Simulation summary

Within HSE06, Rb<sub>2</sub>AuCuSe<sub>2</sub> (C2/m) (+2% [100] uniaxial strain, lateral dimensions fixed) is found to have a computed bandgap of 2.32 eV. IrNiCu<sub>2</sub> (Pmm2) was studied in r2SCAN, where its ΔH<sub>f</sub> equals 0.10 eV atom⁻¹. Within PBEsol, Na<sub>8</sub>SeS<sub>3</sub> (Pm-3m) (remark: doubtful) is found to have a hole conductivity effective mass (directional harmonic mean) of 0.881 m₀. BeCdGe<sub>2</sub>P<sub>4</sub> (I-4) was studied in PBEsol (remark: doubtful), where its mean electronic dielectric constant ε<sub>∞</sub> equals 12.03 and its directionally averaged long-wavelength refractive index equals 3.469. RbScO<sub>2</sub> (P6<sub>3</sub>/mmc) (uniaxial [1-100] strain of +2%) was studied in r2SCAN, where its lattice parameter a equals 3.294 Å, its unit-cell edge length c equals 12.75 Å, its density ρ equals 4.558 g/cc, its average nearest-neighbor distance equals 2.329 Å, its minimum first-shell distance around O equals 2.159 Å and its longest O–neighbour distance in the first coordination sphere equals 2.194 Å. When unstrained RbScO2 (P63/mmc) is measured, a = 3.251, c = 12.786 Å (diffraction). WPd<sub>6</sub>Zn (P4/mmm) was studied in r2SCAN, where its ΔH<sub>f</sub> equals -0.23 eV atom⁻¹. YHfRuIr (I4/mmm) was studied in r2SCAN, where its density ρ equals 12.64 g/cc, its average nearest-neighbor distance equals 2.833 Å, its lattice parameter a equals 4.636 Å, its unit-cell edge length c equals 13.71 Å, its mean separation ⟨d⟩ between iridium and its 13 closest neighbors equals 3.024 Å and its mean separation ⟨d⟩ between ruthenium and its 13 closest neighbors equals 3.023 Å. Ti4Cu3Hg (I4/mmm) was studied in MACE-MPA-0 (machine-learned potential), where its incompressibility equals 114 GPa.